- hexagonal Hf₂NiAl₃ (P6₃/mmc): r²SCAN magnetization M 0.22 μ_B/atom
- triclinic C₃₀H₄₀CoN₆ (P1̄): r2SCAN+rVV10 magnetization M 0.01 μ_B/atom
- monoclinic RbEuBeF₆ (P2₁/m): r²SCAN magnetization M 0.00 μ_B/atom
- monoclinic Rb₃ThPu₂Se₆ (C2/m): r2SCAN+rVV10 magnetization M 0.92 μ_B/atom
- rhombohedral NaTl₄Np₃S₈ (R3̄m): r2SCAN+rVV10 magnetization M 0.62 μ_B/atom
- monoclinic CsCr(AsO₄)₂ (C2/m): r2SCAN+U magnetization M 0.08 μ_B/atom
- trigonal Zn₄MnTe₅ (P3m1): r2SCAN+rVV10 magnetization M 0.00 μ_B/atom
- monoclinic Tl₂PbPuS₄ (P2/m): r2SCAN+rVV10 magnetization M 0.00 μ_B/atom
- trigonal MnSnTeO₆ (P321): r2SCAN+U magnetization M 0.19 μ_B/atom; vs expt.: saturation moment per atom = 0.5444 μB (chiral trigonal, MnSb2O6 type, powder, 2.5 K, pulsed-field magnetisation)
- rhombohedral K₃Na₃VBr₈ (R3̄m): r2SCAN+U+rVV10 magnetization M 0.20 μ_B/atom
- tetragonal Fe₂Co₂Ni (I4/mmm): r²SCAN magnetization M 2.10 μ_B/atom
- hexagonal Mn₄CoGaN₂ (P6̄m2): r²SCAN magnetization M 0.00 μ_B/atom